We ran a Pourbaix diagram (r2SCAN, with tabulated energies of ions and oxides) on Sc2Sr2O5 (space group C2/m) (pH: 7) and found that its driving force to decompose in water at pH 7 and 1.23 V is 0.50 eV per atom, its share of its atoms other than O and H that dissolve or leave as gas at pH 7 and 1.23 V is 50 % and its volume of the solids with oxygen that it turns into at pH 7 and 1.23 V, over its own is 0.4. When CuSr (space group P63/mmc) (pH: 7) is calculated with a Pourbaix diagram, the driving force to decompose in water at pH 7 and 1.23 V is 4.45 eV per atom, the share of its atoms other than O and H that dissolve or leave as gas at pH 7 and 1.23 V is 50 % and the volume of the solids with oxygen that it turns into at pH 7 and 1.23 V, over its own is 0.4. When PbSb2O6-type CaSb2O6 (space group P-31m) (pH: 7) is calculated with a Pourbaix diagram (r2SCAN, with tabulated energies of ions and oxides), the driving force to decompose in water at pH 7 and 1.23 V is 0.00 eV per atom, the share of its atoms other than O and H that dissolve or leave as gas at pH 7 and 1.23 V is 0.00 % and the volume of the solids with oxygen that it turns into at pH 7 and 1.23 V, over its own is 0.0. We ran a Pourbaix diagram (r2SCAN, with tabulated energies of ions and oxides) on cubic BaZrO3 (space group Pm-3m) (pH: 7) and found that its driving force to decompose in water at pH 7 and 1.23 V is 0.23 eV per atom, its share of its atoms other than O and H that dissolve or leave as gas at pH 7 and 1.23 V is 50 % and its volume of the solids with oxygen that it turns into at pH 7 and 1.23 V, over its own is 0.5. When Ta16Al7ScO48 (space group Fmmm) (pH: 7) is calculated with a Pourbaix diagram (r2SCAN, with tabulated energies of ions and oxides), the driving force to decompose in water at pH 7 and 1.23 V is 0.26 eV per atom, the share of its atoms other than O and H that dissolve or leave as gas at pH 7 and 1.23 V is 0.00 % and the volume of the solids with oxygen that it turns into at pH 7 and 1.23 V, over its own is 1.1. We ran a Pourbaix diagram (r2SCAN, with tabulated energies of ions and oxides) on ZnCa2AsN (space group P21/m) (pH: 7) and found that its driving force to decompose in water at pH 7 and 1.23 V is 4.01 eV per atom, its share of its atoms other than O and H that dissolve or leave as gas at pH 7 and 1.23 V is 67 % and its volume of the solids with oxygen that it turns into at pH 7 and 1.23 V, over its own is 1.1. We ran a Pourbaix diagram (r2SCAN+rVV10, with tabulated energies of ions and oxides) on Ga7In8FeSb16 (space group I-42m) (pH: 7) and found that its driving force to decompose in water at pH 7 and 1.23 V is 4.68 eV per atom, its share of its atoms other than O and H that dissolve or leave as gas at pH 7 and 1.23 V is 0.00 % and its volume of the solids with oxygen that it turns into at pH 7 and 1.23 V, over its own is 1.1. When PbZn11Mo12O48 (space group C2) (pH: 7) is calculated with a Pourbaix diagram (r2SCAN, with tabulated energies of ions and oxides), the driving force to decompose in water at pH 7 and 1.23 V is 0.07 eV per atom, the share of its atoms other than O and H that dissolve or leave as gas at pH 7 and 1.23 V is 92 % and the volume of the solids with oxygen that it turns into at pH 7 and 1.23 V, over its own is 0.1. When Y4Bi8Ta3NbO28 (space group P2/m) (pH: 7) is calculated with a Pourbaix diagram (r2SCAN, with tabulated energies of ions and oxides), the driving force to decompose in water at pH 7 and 1.23 V is 0.07 eV per atom, the share of its atoms other than O and H that dissolve or leave as gas at pH 7 and 1.23 V is 19 % and the volume of the solids with oxygen that it turns into at pH 7 and 1.23 V, over its own is 0.9. We ran a Pourbaix diagram (r2SCAN, with tabulated energies of ions and oxides) on alpha-Ga2O3 (space group R-3c) (pH: 7) and found that its driving force to decompose in water at pH 7 and 1.23 V is 0.00 eV per atom, its share of its atoms other than O and H that dissolve or leave as gas at pH 7 and 1.23 V is 0.00 % and its volume of the solids with oxygen that it turns into at pH 7 and 1.23 V, over its own is 0.0. We ran a Pourbaix diagram (r2SCAN, with tabulated energies of ions and oxides) on Al3Zr5N (space group P63/mcm) (pH: 7) and found that its driving force to decompose in water at pH 7 and 1.23 V is 8.07 eV per atom, its share of its atoms other than O and H that dissolve or leave as gas at pH 7 and 1.23 V is 11 % and its volume of the solids with oxygen that it turns into at pH 7 and 1.23 V, over its own is 1.9. We ran a Pourbaix diagram (r2SCAN, with tabulated energies of ions and oxides) on Zn16Ti7SnO32 (space group C2/m) (pH: 7) and found that its driving force to decompose in water at pH 7 and 1.23 V is 0.07 eV per atom, its share of its atoms other than O and H that dissolve or leave as gas at pH 7 and 1.23 V is 67 % and its volume of the solids with oxygen that it turns into at pH 7 and 1.23 V, over its own is 0.4. We ran a Pourbaix diagram (r2SCAN, with tabulated energies of ions and oxides) on Bi2BaO6 (space group P-31m) (pH: 7) and found that its driving force to decompose in water at pH 7 and 1.23 V is 0.14 eV per atom, its share of its atoms other than O and H that dissolve or leave as gas at pH 7 and 1.23 V is 33 % and its volume of the solids with oxygen that it turns into at pH 7 and 1.23 V, over its own is 0.5. We ran a Pourbaix diagram (r2SCAN, with tabulated energies of ions and oxides) on TiNb2 (space group C2/m) (pH: 7) and found that its driving force to decompose in water at pH 7 and 1.23 V is 9.23 eV per atom, its share of its atoms other than O and H that dissolve or leave as gas at pH 7 and 1.23 V is 0.00 % and its volume of the solids with oxygen that it turns into at pH 7 and 1.23 V, over its own is 2.2. When Sr3Li4Si2N6 (space group C2/m) (pH: 7) is calculated with a Pourbaix diagram (r2SCAN, with tabulated energies of ions and oxides), the driving force to decompose in water at pH 7 and 1.23 V is 3.25 eV per atom, the share of its atoms other than O and H that dissolve or leave as gas at pH 7 and 1.23 V is 100 % and the volume of the solids with oxygen that it turns into at pH 7 and 1.23 V, over its own is 0.0.